ZnBe3Se4 [I-42m] by HSE → calculated E_g^dir 3.52 eV
EuIn2 [P6/mmm, hexagonal] by GGA-PBE → average volume per atom 28 Å³/atom [experimental value: EuIn2 (P63/mmc): volume 28.11 Å³/atom (diffraction)]